Task: estimate the DFT (r2SCAN) result for Mo3W (#12).
Answer: atomic volume 16 Å³/atom

Task: estimate the SevenNet-0 (machine-learned potential) result for LaLiO8W2 (#82).
Answer: atomic volume 14 Å³/atom

Q: What does PET-OMAD-S+D3(BJ) (machine-learned potential) give for Ga5N6Y (#156)?
A: The atomic volume is 12 Å³/atom.

Task: estimate the PET-OMat-S (machine-learned potential) result for KScSn2O6 (Pmm2) (+0.75% biaxial strain in the (010) plane).
Answer: atomic volume 14 Å³/atom

Q: What does DFT (r2SCAN) give for Au2LiSb2 (#139) (pressurized to 1.5 GPa)?
A: The atomic volume is 24 Å³/atom.

Task: estimate the DFT-PBEsol result for CaO6SbTa (#216).
Answer: atomic volume 13 Å³/atom

Task: estimate the MACE-MPA-0 (machine-learned potential) result for GeSi (#166).
Answer: atomic volume 22 Å³/atom

Task: estimate the DFT-PBE result for NiSm8Zn3 (#186).
Answer: atomic volume 27 Å³/atom

Task: estimate the DFT-PBE result for PSb3V5 (#193).
Answer: atomic volume 16 Å³/atom

Q: What does DFT (r2SCAN) give for elpasolite Cs2F6NaY?
A: The atomic volume is 18 Å³/atom.

Task: estimate the DFT (r2SCAN) result for Zr2CIn MAX phase (P63/mmc).
Answer: atomic volume 18 Å³/atom

Task: estimate the DFT-PBEsol result for C5Ge3Si8 (#6) (pressurized to 10 GPa).
Answer: atomic volume 13 Å³/atom

Task: estimate the DFT-PBEsol result for AlGaN2 (#166) (pressurized to 12 GPa).
Answer: atomic volume 8 Å³/atom

Task: estimate the DFT-PBEsol result for Ge2Pd3PtSn2 (#6).
Answer: atomic volume 17 Å³/atom

Q: What does DFT-PBEsol give for antifluorite Ag2Te (#225)?
A: The atomic volume is 24 Å³/atom.
Experimentally, Ag2Te (P21/c) has a volume of 22.56 Å³/atom (297 K, diffraction).

Task: estimate the revPBE result for K2Ag2SeTe (P4mm).
Answer: atomic volume 30 Å³/atom